DFT results

MACE-MPA-0 (machine-learned potential) run on hexagonal BaSi2 (P6/mmm), under uniaxial strain of -1% in the [11-20] direction (remark: without LO-TO splitting) finished: highest zone-center phonon frequency = 314 cm-1; vs measured: BaSi2 (orthorhombic, Pnma): highest zone-centre phonon 486 cm⁻¹ (film, Raman microscopy)
PET-OMat-S (machine-learned potential) run on trigonal Sc3Ag2 (P-3m1) (remark: without LO-TO splitting) finished: highest zone-center phonon frequency = 199 cm-1